First-principles data

## rock-salt MgS in Fm-3m
DFT (PBE) results
lattice parameter a: 5.223 Å
observed: a = 5.2 Å (cubic, 298 K)

## Nb3C2I in P-3m1, No. 164, tungsten dopant on a niobium site (W_{Nb}) (3-fold site), 8.33% W substitution
DFT (PBEsol) results
lattice parameter a: 3.239 Å
cell length c: 9.441 Å
average of the 3 shortest interatomic distances from the doping site: 2.088 Å
volume change per atom: -0.514 %

## face-centered cubic Ag, substitutional palladium (Pd_{Ag}), 1-in-27 replacement
DFT (PBEsol) results
lattice parameter a: 4.046 Å
average of the 12 shortest interatomic distances from the doping site: 2.849 Å
volume change per atom: -0.507 %

## ordered Sn0.25Si0.75 in Fmm2, No. 42
DFT (r2SCAN) results
lattice parameter a: 4.027 Å
unit-cell parameter b: 9.646 Å
cell length c: 10.18 Å
ρ: 3.408 g/cm^3
average nearest-neighbour interatomic distance: 2.420 Å
average distance from Sn to its 4 nearest neighbors: 2.591 Å

## In2GaAl3N6 in P31m, No. 157, silicon dopant on an aluminum site (Si_{Al}), 1-in-9 replacement
DFT (PBE) results
lattice parameter a: 5.679 Å
cell length c: 5.384 Å
average of the 4 shortest interatomic distances from the doping site: 1.827 Å
volume change per atom: 0.177 %

## Ti2Cd in I4/mmm, No. 139
DFT (r2SCAN) results
lattice parameter a: 2.846 Å
cell length c: 13.48 Å
observed: a = 2.865, c = 13.42 Å (MoSi2 type)

## orthorhombic YNiO3 perovskite
DFT (PBE) results
lattice parameter a: 5.556 Å
unit-cell parameter b: 7.463 Å
cell length c: 5.194 Å

## β-LiPb in Pm-3m
DFT (PBEsol) results
lattice parameter a: 3.507 Å
ρ: 8.245 g/cm^3
average nearest-neighbour interatomic distance: 3.037 Å
closest atom–atom distance: 3.037 Å
observed: a = 3.529 Å (β, CsCl type, high-temperature form)

## CuAlTe2 in I-42d, No. 122, gallium dopant on an aluminum site (Ga_{Al}), 1-in-8 replacement
DFT (PBEsol) results
lattice parameter a: 6.003 Å
cell length c: 11.93 Å
average of the 4 shortest interatomic distances from the doping site: 2.644 Å
volume change per atom: -0.002 %

## GeFe2O4 in I41/amd, No. 141
DFT-LDA results
lattice parameter a: 5.840 Å
cell length c: 8.262 Å

## InGa2Al5N8 in P-42m, Cd substituting for Al (site 2 of 2), 1 in 10
DFT (PBE) results
lattice parameter a: 4.546 Å
cell length c: 9.174 Å
average of the 4 shortest interatomic distances from the doping site: 2.183 Å
volume change per atom: 2.914 %

## WMoSe2Te2 in P3m1, Sb substituting for Te (site 2 of 4), 8.33% Sb
rev-vdW-DF2 results
lattice parameter a: 3.414 Å
cell length c: 27.05 Å
average of the 3 shortest interatomic distances from the doping site: 2.785 Å
volume change per atom: -0.670 %

## NaMnP in P4/nmm, No. 129
DFT (PBE) results
lattice parameter a: 3.755 Å
cell length c: 7.083 Å
observed: a = 4.086, c = 6.884 Å (neutron powder diffraction)

## Li2ZrTeO6 in R3, No. 146
DFT (PBE) results
lattice parameter a: 5.223 Å
cell length c: 14.02 Å
observed: a = 5.173, c = 13.851 Å (diffraction)

## GaAs in P3m1, Si substituting for Ga, 1 in 18
DFT (PBEsol) results
lattice parameter a: 4.028 Å
cell length c: 6.576 Å
average of the 4 shortest interatomic distances from the doping site: 2.412 Å
volume change per atom: 0.456 %

## TaW, (100) thin film, ca. 11 Å thick
DFT-LDA results
lattice parameter a: 4.466 Å
unit-cell parameter b: 4.542 Å
average nearest-neighbour interatomic distance: 2.674 Å
vertical distance between the top and bottom atoms: 9.426 Å

## Al3PAsSb in P3m1, No. 156, silicon dopant on an aluminum site (Si_{Al}) (next to 3 As and 1 Sb), 3.7% Si substitution
DFT (r2SCAN) results
lattice parameter a: 4.074 Å
cell length c: 10.02 Å
average of the 4 shortest interatomic distances from the doping site: 2.485 Å
volume change per atom: -0.412 %

## In2GaSbAs2 in P3m1, No. 156, tin dopant on an arsenic site (Sn_{As}) (next to 3 Ga and 1 In), 1-in-8 replacement
DFT (PBEsol) results
lattice parameter a: 4.308 Å
cell length c: 10.77 Å
average of the 4 shortest interatomic distances from the doping site: 2.665 Å
volume change per atom: 1.279 %

## ordered Ba0.5Ca0.5Sb2 in Pm, No. 6
DFT (PBE) results
lattice parameter a: 4.847 Å
unit-cell parameter b: 4.397 Å
cell length c: 9.430 Å

## ordered Ga0.375Al0.625P in P3m1, No. 156, oxygen dopant on a phosphorus site (O_{P}) (next to 2 Al and 2 Ga), 1-in-16 replacement
DFT (PBEsol) results
lattice parameter a: 7.684 Å
cell length c: 6.266 Å
average of the 4 shortest interatomic distances from the doping site: 2.260 Å
volume change per atom: -1.663 %

## rock-salt SnTe, copper dopant on a tin site (Cu_{Sn}), 1-in-16 replacement
DFT (PBEsol) results
lattice parameter a: 6.266 Å
average of the 6 shortest interatomic distances from the doping site: 2.946 Å
volume change per atom: -0.572 %

## orthorhombic InS in Pnnm, No. 58
DFT (PBEsol) results
lattice parameter a: 4.357 Å
unit-cell parameter b: 10.70 Å
cell length c: 3.952 Å
observed: a = 4.451, b = 10.65, c = 3.946 Å (orthorhombic, single crystal, 275 K, single-crystal X-ray diffraction, on the paper's own axes)

## MgCd5S3Te3 in Pm, Al substituting for Cd (site 4 of 5), 10% Al
DFT (PBE) results
lattice parameter a: 7.645 Å
unit-cell parameter b: 4.428 Å
cell length c: 10.76 Å
average of the 4 shortest interatomic distances from the doping site: 2.596 Å
volume change per atom: 0.204 %

## vacancy-ordered double perovskite Cs2SnCl6, scandium dopant on a tin site (Sc_{Sn}), 1-in-4 replacement
DFT (r2SCAN) results
lattice parameter a: 10.46 Å
average of the 6 shortest interatomic distances from the doping site: 2.484 Å
volume change per atom: -0.508 %

## MgB2TiO6 in R-3, No. 148, bismuth dopant on a titanium site (Bi_{Ti}), 1-in-4 replacement
DFT (PBEsol) results
lattice parameter a: 4.706 Å
cell length c: 14.84 Å
average of the 6 shortest interatomic distances from the doping site: 2.213 Å
volume change per atom: 4.399 %

## ordered Cs0.25K0.75Br in Im-3m, No. 229, sulfur dopant on a bromine site (S_{Br}), 1-in-16 replacement
DFT (PBE) results
lattice parameter a: 8.274 Å
average of the 8 shortest interatomic distances from the doping site: 3.538 Å
volume change per atom: -0.622 %

## CdZnO2 in P3m1
DFT (r2SCAN) results
lattice parameter a: 3.395 Å
cell length c: 22.55 Å

## A15 Ti3Ir, palladium dopant on an iridium site (Pd_{Ir}), 1-in-8 replacement
DFT (PBE) results
lattice parameter a: 5.022 Å
average of the 12 shortest interatomic distances from the doping site: 2.837 Å
volume change per atom: 0.366 %

## orthorhombic MoGe2, silicon dopant on a germanium site (Si_{Ge}) (10-fold site), 12.5% Si substitution
DFT (PBEsol) results
lattice parameter a: 6.293 Å
unit-cell parameter b: 3.417 Å
cell length c: 8.537 Å
average of the 10 shortest interatomic distances from the doping site: 2.746 Å
volume change per atom: -1.138 %

## rock-salt HfC in Fm-3m, No. 225, tungsten dopant on a hafnium site (W_{Hf}), 12.5% W substitution
DFT (PBEsol) results
lattice parameter a: 4.563 Å
average of the 6 shortest interatomic distances from the doping site: 2.228 Å
volume change per atom: -2.734 %

## Ga3Se2S, two-dimensional structure
DFT (PBE) results
lattice parameter a: 3.761 Å
unit-cell parameter b: 19.52 Å
average nearest-neighbour interatomic distance: 2.434 Å
vertical distance between the top and bottom atoms: 4.934 Å
average distance from Ga to its 4 nearest neighbors: 2.463 Å

## antifluorite Li2S in Fm-3m
DFT (PBEsol) results
lattice parameter a: 5.692 Å
ρ: 1.655 g/cm^3
average nearest-neighbour interatomic distance: 2.465 Å
closest atom–atom distance: 2.465 Å
observed: a = 5.708 Å (antifluorite), density = 1.64 g/cm³